Task: estimate the r²SCAN+rVV10 result for orthorhombic ordered MnSe0.5S0.5 [Pmmn, No. 59].
Answer: average volume per atom 18.1 Å³ per atom

Task: estimate the r²SCAN result for tetragonal Al5Ba2Si3 [P4mm, No. 99] (no spin).
Answer: density ρ 3.61 g/cm3, cohesion energy 3.91 eV per atom and N(EF) 0.29 per eV per atom

Q: What does r²SCAN give for orthorhombic MnP [Pnma, No. 62]?
A: The maximum on-site magnetic moment is 2.25 μB, the saturation magnetisation μ_0M_s is 0.00 T, the magnitude of the spin polarization at the Fermi level is 0.0 % and the magnetic energy difference ΔE = E_other − EFM (lowest-energy other order) is -26.2 meV per magnetic atom.
As measured, it has an ordered moment of 1.29 μB (for Mn, roughly, in the ferromagnetic phase) and a saturation moment per atom of 0.65 μB (single crystal, 0 K).

Task: estimate the r²SCAN result for orthorhombic Fe2LiNbO6 [Fdd2, No. 43].
Answer: magnetic moment per atom 0.00 μ_B/atom

Task: estimate the r²SCAN result for MnSnO3 [R3c].
Answer: computed bandgap 0.56 eV

Task: estimate the r²SCAN result for monoclinic AsLi5Se4 [P21/m, No. 11].
Answer: E_form -1.06 eV per atom

Task: estimate the r²SCAN result for hexagonal CsO2Sc [P63/mmc, No. 194].
Answer: rigidity modulus 54 GPa and modulus of elasticity 138 GPa

Q: What does PBE give for MnAlSi [Amm2]?
A: The density ρ is 4.97 g/cm3, the formation energy ΔEcp relative to the most competing phases is 40 meV atom⁻¹, the cohesion energy is 4.34 eV per atom and the N(EF) is 0.07 per eV per atom.

Q: What does r²SCAN give for ScZrN2 [P4/mmm]?
A: The E_form is -2.11 eV per atom.

Q: What does r²SCAN give for cubic Cl6Cs2CuNa [Fm-3m, No. 225]?
A: The E_form is -1.59 eV per atom.

Task: estimate the r²SCAN result for hexagonal CaCo2Zn3 [P6/mmm, No. 191].
Answer: density ρ 6.11 g/cm3, formation energy ΔEcp relative to the most competing phases 131 meV atom⁻¹, cohesion energy 2.72 eV per atom and N(EF) 0.35 per eV per atom

Q: What does r²SCAN+U give for natrochalcite-type H3Mo2NaNi2O10?
A: The maximum on-site magnetic moment is 1.71 μB, the saturation magnetisation μ_0M_s is 0.00 T and the magnetic energy difference ΔE = E_other − EFM (lowest-energy other order) is -4 meV per magnetic atom.

Task: estimate the r²SCAN result for 6H-perovskite Ba3O9Ru2Y.
Answer: E_form -2.52 eV per atom

Q: What does r²SCAN give for hexagonal Gd2NTl [P63/mmc, No. 194]?
A: The density ρ is 9.97 g/cm3, the formation energy ΔEcp relative to the most competing phases is 52 meV atom⁻¹, the cohesion energy is 4.81 eV per atom and the N(EF) is 0.30 per eV per atom.

Q: What does PBE+U give for Li2CoCrO4 [R-3m]?
A: The magnetic moment per atom is 0.00 μ_B/atom.

Q: What does r²SCANh give for tetragonal B12Cu4S7 [I41, No. 80]?
A: The average volume per atom is 12.9 Å³ per atom.

Task: estimate the r²SCAN+U result for CdBeCrF4 [P4/n].
Answer: maximum on-site magnetic moment 2.92 μB, saturation magnetisation μ_0M_s 0.00 T and magnetic energy difference ΔE = E_other − EFM (lowest-energy other order) -95 meV per magnetic atom

Task: estimate the r²SCAN result for monoclinic Cr2S4Ti [Cm, No. 8].
Answer: E_form -1.21 eV per atom

Task: estimate the r²SCAN result for K3Bi5O12 [I4mm].
Answer: E_form -1.26 eV per atom

Q: What does r²SCAN give for orthorhombic MgO4S [Cmcm, No. 63]?
A: The density ρ is 3.02 g/cm3 and the cohesion energy is 4.79 eV per atom.
As measured, MgO4S (Cmcm) has a density of 2.93 g/cm³. As measured, MgO4S (phase not stated) has a cohesive energy of 2708.1 kJ/mol (298 K).

Task: estimate the r²SCAN+U result for K2CoTiO4 [C2/m].
Answer: density ρ 4.12 g/cm3

Q: What does r²SCAN+rVV10 give for NbIBr3 [Immm]?
A: The magnetic moment per atom is 0.00 μ_B/atom.

Task: estimate the r²SCAN+rVV10 result for TlV2Cl5 [P21/m].
Answer: E_form -1.60 eV per atom

Q: What does r²SCAN give for LiCo2BS4 [Pmn21]?
A: The magnetic moment per atom is 0.00 μ_B/atom.

Q: What does r²SCAN give for Sr2Mn2BiAs3 [Imm2]?
A: The density ρ is 5.96 g/cm3, the formation energy ΔEcp relative to the most competing phases is 18 meV atom⁻¹ and the cohesion energy is 3.50 eV per atom.

Task: estimate the r²SCAN+rVV10 result for rhombohedral KNbO8V2 [R-3m, No. 166].
Answer: density ρ 3.02 g/cm3 and cohesion energy 5.97 eV per atom

Q: What does r²SCAN give for LiLu3Mg2Ga3 [Amm2]?
A: The B0 is 64 GPa.

Q: What does PET-OMAD, anharmonic (SCPH), static frequency at 300 K (on a structure that the potential relaxed and DFT didn't) give for monoclinic Ba2Cu4S10Zr3 [C2/m, No. 12] (temperature: 300)?
A: The lowest static optical phonon frequency at Γ (SCPH, ML potential, 300 K) is 36 cm-1.

Task: estimate the r²SCAN result for monoclinic CuF6FeLi [C2, No. 5].
Answer: maximum on-site magnetic moment 3.97 μB, saturation magnetisation μ_0M_s 0.00 T and magnetic energy difference ΔE = E_other − EFM (lowest-energy other order) -2 meV per magnetic atom

Task: estimate the HSE06 result for monoclinic BeCu3LuS4 [Pc, No. 7].
Answer: computed bandgap 2.53 eV

Task: estimate the r²SCAN result for Li4MgF6 [C2].
Answer: magnetic moment per atom 0.00 μ_B/atom

Task: estimate the HSE06 result for orthorhombic CuS3SrY [Cmcm, No. 63].
Answer: computed bandgap 2.30 eV